Computed values

| Formula | Symmetry | System | Method | Remark | Result | experiment |
|---|---|---|---|---|---|---|
| SnGe5Si8 | R3m | neutral germanium interstitial (Ge_i), calculated in a cell of 42 atoms | HSE06 | - | electronic density of states near the Fermi level (within about 0.4 eV) 0.101 states/eV per atom | - |
| Pd5Au2Te | I4/mmm | - | PET-OMAD-S (machine-learned potential) | - | bulk modulus B0 162 GPa | - |
| CsRb3K2As2 | P3m1 | arsenic-site tin (Sn_As) (next to 1 Cs, 3 K and 7 Rb), on 1 of 8 sublattice sites | r2SCAN | - | substitution energy E_sub 1.64 eV | - |
| KMnSbCl6 | P312 | neutral potassium interstitial (K_i), 27-atom simulation cell, with respect to the elemental phases | SevenNet-0 (machine-learned potential) | - | formation energy E_f -2.32 eV | - |
| gamma-CuMoO4 | P-1 | - | M08-SO | doubtful | max. atomic spin moment ms 0.834 μ_B | - |
| Lu6In2S7O5 | P1 | - | PBEsol | - | E_form -2.15 eV/atom | - |
| CoAl3 | Cmcm | neutral vacancy on the aluminum sublattice (V_Al) (12-fold site), calculated in a cell of 24 atoms | r2SCAN | - | spin polarization ratio near the Fermi energy -7.89 %; total spin moment per cell 2.227 μ_B; max. atomic spin moment ms 0.512 μ_B | - |
| CrMn2Si | P4/mmm | neutral chromium-on-manganese antisite (Cr_Mn), calculated in a cell of 32 atoms | TPSS | - | electronic density of states near the Fermi level (within about 0.4 eV) 0.742 states/eV per atom | - |
| (001)-oriented HfPtGe surface | Pnma | thickness t = 15.3 Å | HSE06 | - | work function Φ 4.32 eV | - |
| HfTaSi2C4 | P3m1 | carbon-site nitrogen (N_C) (next to 3 Hf and 1 Ta), 6.25% N doping | r2SCAN+SOC | - | electronic density of states near the Fermi level (within about 0.4 eV) 0.222 states/eV per atom | - |
| Ca2La4As3N2 | I4/mmm | neutral O interstitial, 33-atom cell | r2SCAN+rVV10 | - | electronic density of states near the Fermi level (within about 0.4 eV) 0.141 states/eV per atom | - |
| YB2C | Pbam | (010) surface, 6.8 Å film | PBEsol | - | surface energy 2.71 J m⁻² | - |
| LiYbCu2P2 | P-3m1 | - | r2SCAN | doubtful | electronic density of states near the Fermi level (within about 0.2 eV) 1.014 states/eV per atom | - |
| SrCa8Pd6 | R-3 | (0001) surface, 12.0 Å film | HSE06 | - | work function Φ 2.56 eV | - |
| CaB2N4H16 | C2/m | boron-site silicon (Si_B), on 1 of 6 sublattice sites | BEEF-vdW | - | total spin moment per cell 1 μ_B; max. atomic spin moment ms 0.087 μ_B | - |
| Sr8S2TeSe5 | Immm | - | r2SCAN | - | electron band mass 0.39 m_0 | - |
| Pt7Cu | Fm-3m | copper-site germanium (Ge_Cu), on 1 of 4 sublattice sites | OFR2 | doubtful: it includes the strain energy of another functional's geometry | substitution energy E_sub -0.35 eV | - |
| CaV2O5 | Pmmn | vanadium-site iron (Fe_V), on 1 of 8 sublattice sites | HSE06 | not the ground state; doubtful: it includes the strain energy of another functional's geometry | substitution energy E_sub 3.92 eV | - |
| NaTaO3 | R3c | - | r2SCAN | - | E_form -2.89 eV/atom | NaTaO3 (orthorhombic perovskite, Pnma): formation enthalpy = -1378 kJ/mol (powder, 298 K, oxide melt solution calorimetry with thermochemical cycle) |
| SiO2 | P1 | Cd substituting for Si (site 2 of 4), 1 in 8 | r2SCAN | - | calculated max. energy gap near EF 3.651 eV; calculated energy gap between occupied and unoccupied states 0.343 eV | undoped SiO2 (phase not stated): band gap = 9.0 eV (indirect) |
| RhPt2Al3 | P4/mmm | - | PBEsol | - | second-order elastic constant C33 218.5 GPa; second-order elastic constant C44 92.29 GPa; Poisson's ratio (Voigt–Reuss–Hill average) 0.397; longitudinal sound velocity vl (polycrystalline) 4.827 km s⁻¹; polycrystalline transverse sound velocity 1.995 km s⁻¹; Debye characteristic temperature from elastic data 279.3 K | - |
| Rb2PdO2 | Immm | - | SevenNet-0 (machine-learned potential) | - | Hill shear modulus 19.98 GPa; E_Hill 51.98 GPa; Poisson's ratio (Voigt–Reuss–Hill average) 0.301; longitudinal sound velocity vl (polycrystalline) 3.617 km s⁻¹; polycrystalline transverse sound velocity 1.931 km s⁻¹; Debye characteristic temperature from elastic data 239.9 K | - |
| SrNi10Au2B6 | P1 | two widely spaced dopants | r2SCAN | - | d_min(Au–Au) 4.147 Å | - |
| RbLiCl2 | Cmcm | (100) surface, 8.2 Å film | PBEsol | - | E_vac − E_VBM 6.40 eV | - |
| (11-20)-oriented Cr2TaNbC4 surface | R-3m | thickness t = 4.6 Å | PBEsol | - | surface energy 3.20 J m⁻² | - |
| CaZn3Ge2 | C2/m | (100) surface, 7.2 Å film | r2SCAN | - | electronic density of states near the Fermi level (within about 0.2 eV) 0.262 states/eV per atom | - |
| Ba2SrAg | R3m | - | vdW-DF-cx | - | electronic density of states near the Fermi level (within about 0.4 eV) 0.897 states/eV per atom | - |
| Ti2MnPt2CuAl2 | P-4m2 | neutral vacancy on the copper sublattice (V_Cu), 32-atom simulation cell, with respect to the elemental phases | rev-vdW-DF2 | doubtful: it includes the strain energy of another functional's geometry | formation energy E_f 0.01 eV | - |
| La2NiAl4Ge2 | I4/mmm | (101) surface, 16.6 Å film | HSE06 | - | work function Φ 3.48 eV | - |
| CaCo2BP | I4mm | cobalt-site palladium (Pd_Co), on 1 of 10 sublattice sites | optB88-vdW | - | electronic density of states near the Fermi level (within about 0.4 eV) 0.463 states/eV per atom | - |
| Ir2PdSn4 | R-3m | - | PBEsol | - | electronic density of states near the Fermi level (within about 0.2 eV) 0.420 states/eV per atom; Hill shear modulus 46.07 GPa; E_Hill 124.2 GPa; second-order elastic constant C11 179.8 GPa; second-order elastic constant C12 122.3 GPa; second-order elastic constant C13 98.36 GPa | - |
| La4HfAs5 | I4 | (100) surface, 18.8 Å film | PBEsol | doubtful | electronic density of states near the Fermi level (within about 0.2 eV) 0.309 states/eV per atom | - |